Computed values

compound  symmetry  case  functional  computed minimum direct band gap [eV]  experiment
Si₂GeO₆  #5  +1.5% [100] uniaxial strain, lateral dimensions fixed  GLLB-SC  7.949  -
Sr2BN2Br  R-3m  -2% biaxial strain in the (0001) plane  r2SCANh  4.252  -
SnSiO₄  #5  ε_biax = +2.4% in the (010) plane  DFT-PBEsol  2.299  -
rutile-type silicon(IV) oxide  -  -  DFT-PBE  5.013  optical gap = 8.75 eV (single crystal, 290 K, optical absorption threshold)